{"formula": "Rb2CO3 (dirubidium carbonate)", "sg": "P63/mcm, #193", "experimental value": "Rb2CO3 (P21/c): volume 17.97 Å³/atom (diffraction)", "xc": "rSCAN", "volume [Å³ per atom]": 17.1}
{"formula": "SbBr3", "sg": "P63", "experimental value": "SbBr3 (P212121): volume 34.39 Å³/atom (diffraction)", "xc": "PET-MAD-S 1.6+D3(BJ) (machine-learned potential)", "volume [Å³ per atom]": 36.1}
{"formula": "ZnBi2O6", "sg": "P42/mnm, #136", "xc": "PBE", "volume [Å³ per atom]": 13.5}
{"formula": "HfZr6CN6", "sg": "Cm, #8", "xc": "LDA", "volume [Å³ per atom]": 11.7}
{"formula": "hcp elemental magnesium", "sg": "P63/mmc, #194", "case": "at 6 GPa", "experimental value": "Mg (P63/mmc) at ambient pressure: volume 23.79 Å³/atom (diffraction)", "xc": "r2SCAN", "volume [Å³ per atom]": 19.9}
{"formula": "ordered Zr0.25Ti0.75Si0.75Ge0.25", "sg": "Pm, #6", "case": "+2.4% biaxial strain in the (001) plane", "xc": "r2SCAN", "volume [Å³ per atom]": 16.3}
{"formula": "InAl3N4", "sg": "P3m1", "xc": "PET-OMat-S (machine-learned potential)", "volume [Å³ per atom]": 11.9}
{"formula": "Ca2AgSn", "sg": "Amm2, #38", "xc": "revPBE", "volume [Å³ per atom]": 29.4}
{"formula": "TaNb", "sg": "P4/mmm", "xc": "PBE", "volume [Å³ per atom]": 18.2}
{"formula": "Nb4AlN5", "sg": "C2/m", "case": "-2% biaxial strain in the (100) plane", "xc": "r2SCAN", "volume [Å³ per atom]": 10.2}
{"formula": "ordered AlP0.75As0.25", "sg": "Amm2, #38", "case": "-1.2% uniaxial strain along [010]", "xc": "GFN1-xTB (tight binding)", "volume [Å³ per atom]": 21.3}
{"formula": "IrNi3Ge2Si2", "sg": "Pm, #6", "case": "at 3 GPa", "xc": "PBE", "volume [Å³ per atom]": 13.4}
{"formula": "CuZnSe2", "sg": "R3m, #160", "case": "+1% biaxial strain in the (0001) plane", "xc": "r2SCAN", "volume [Å³ per atom]": 21.7}
{"formula": "PdHg2Zn", "sg": "Pmm2, #25", "case": "+3% biaxial strain in the (001) plane", "xc": "PET-OMat-S (machine-learned potential)", "volume [Å³ per atom]": 19.1}
{"formula": "cubic distrontium silicide", "sg": "Fm-3m, #225", "experimental value": "Sr2Si (Pnma): volume 33.35 Å³/atom (diffraction)", "xc": "BLYP+D3(BJ)", "volume [Å³ per atom]": 35.5}
{"formula": "PbZnTe2", "sg": "P3m1, #156", "xc": "optB88-vdW", "volume [Å³ per atom]": 38.2}
{"formula": "WTiC", "sg": "Pna21, #33", "case": "+0.75% biaxial strain in the (001) plane", "xc": "MACE-MPA-0 (machine-learned potential)", "volume [Å³ per atom]": 12.8}
{"formula": "wurtzite InN", "sg": "P63mc", "experimental value": "volume 15.39 Å³/atom (diffraction)", "xc": "LDA", "volume [Å³ per atom]": 15.3}
{"formula": "KH2PO3Te", "sg": "Cm", "xc": "PET-MAD-S 1.6 (machine-learned potential)", "volume [Å³ per atom]": 16.7}
{"formula": "spinel zinc indate", "case": "+1% uniaxial strain along [111]", "xc": "CHGNet 0.3.0 (machine-learned potential)", "volume [Å³ per atom]": 13.2}
{"formula": "TaSiC2", "sg": "P3m1, #156", "case": "+2.25% uniaxial strain along [0001]", "xc": "PBE", "volume [Å³ per atom]": 12.6}
{"formula": "tetragonal LaOBiS2", "case": "-0.75% uniaxial strain along [110]", "xc": "PET-MAD-S 1.6+D3(BJ) (machine-learned potential)", "volume [Å³ per atom]": 22.3}
{"formula": "Ba2LaNbO6", "sg": "C2/m, #12", "experimental value": "volume 16.10 Å³/atom (diffraction)", "xc": "PET-OMAD-S (machine-learned potential)", "volume [Å³ per atom]": 16.1}
{"formula": "cubic rubidium trifluoromanganate", "xc": "PET-OMat-S (machine-learned potential)", "volume [Å³ per atom]": 16.0}